Computed values

1. rock-salt YN (Fm-3m), -1.6% uniaxial strain along [110]: B3LYP calculated E$_{gap}$ 1.6 eV; vs expt.: unstrained YN (Fm-3m): band gap = 1.5 eV
2. Ga2CS (R3m): GW (G₀W₀@PBE) calculated E$_{gap}$ 1.5 eV
3. BeSiZr (P6$_{3}$/mmc): LDA (VWN) calculated E$_{gap}$ 0.0 eV
4. anatase titanium(IV) oxide (I4$_{1}$/amd): HSE03 calculated E$_{gap}$ 3.3 eV; vs expt.: band gap = 3.2 eV (anatase, bulk)
5. Cu3AsSe2S2 (Cmm2), on the lattice of Cu3TaSe2S2: MS2 calculated E$_{gap}$ 0.0 eV
6. aluminium nitride (AlN): GLLB-SC calculated E$_{gap}$ 6.4 eV; vs expt.: band gap = 5.9 eV (wurtzite, 300 K)
7. hcp Cu (P63/mmc): revPBE calculated E$_{gap}$ 0.0 eV; vs expt.: Cu (phase not stated): band gap = 0 eV (a metal, no gap)
8. osmium diselenide (OsSe$_{2}$) (Pnnm): GW (G₀W₀@PBEsol) calculated E$_{gap}$ 0.3 eV
9. PtReSe$_{4}$ (P3m1), external pressure of 3 GPa: DFT-LDA calculated E$_{gap}$ 0.0 eV
10. CdSn5O6 (P4mm), on the lattice of MgSn5O6: DFT-LDA (remark: doubtful: the gap is so narrow that the bands may be crossed or inverted) calculated E$_{gap}$ 0.1 eV
11. ordered Ga$_{0.5}$In$_{0.5}$N (R$\bar{3}$m), (0001) in-plane biaxial strain of -3.6%: GGA-PBE calculated E$_{gap}$ 0.8 eV; vs expt.: Ga0.5In0.5N (alloy, wurtzite, P63mc): band gap = 1.75 eV (film, 295 K, optical absorption)
12. HfSiO4 (P2): HSE06@PBE calculated E$_{gap}$ 6.5 eV; vs expt.: HfSiO4 (amorphous): band gap = 6.0 eV
13. wurtzite cadmium(II) telluride: GLLB-SC calculated E$_{gap}$ 1.5 eV; vs expt.: CdTe (P63mc): band gap = 1.47 eV (film, UV-Vis absorption)
14. silicon monophosphide (SiP), free-standing 2D crystal: PBEsol+D3 calculated E$_{gap}$ 1.8 eV
15. B2 rubidium bromide, +2.25% strain along the [110] axis, no transverse cell relaxation: GW (G₀W₀@PBE) calculated E$_{gap}$ 6.4 eV; vs expt.: unstrained RbBr (rocksalt, Fm-3m): band gap = 7.4 eV
16. thenardite (disodium sulfate), uniaxial [100] strain of +3%: HSE06@PBE calculated E$_{gap}$ 7.2 eV
17. HfSSe (P3m1), [1$\bar{1}$00]–[0001] shear strain: +4.5%: HSE calculated E$_{gap}$ 1.2 eV
18. BiSSbTe$_{2}$ (R3m), (0001) in-plane biaxial strain of +2%: GW (G₀W₀@PBE) calculated E$_{gap}$ 0.6 eV
19. Se$_{4}$SnZr, free-standing 2D crystal: SCAN calculated E$_{gap}$ 0.0 eV
20. C$_{2}$CuNi$_{7}$ (P4/mmm): AM05 calculated E$_{gap}$ 0.0 eV
21. InAlSb2 (P-4m2), +1% biaxial strain in the (110) plane: B3LYP calculated E$_{gap}$ 1.5 eV
22. W2Mo (P-3m1): SCAN calculated E$_{gap}$ 0.0 eV
23. InGaO3 (R-3), +2.4% biaxial strain in the (0001) plane, other dimensions held: HSE06@PBE calculated E$_{gap}$ 2.8 eV; vs expt.: unstrained InGaO3 (β-Ga2O3 type, C2/m): band gap = 3.3 eV (approximate)
24. ordered CdScIn$_{0.5}$Ga$_{0.5}$O$_{4}$ (C2/m), (010) in-plane biaxial strain of -2%: rev-vdW-DF2 calculated E$_{gap}$ 1.7 eV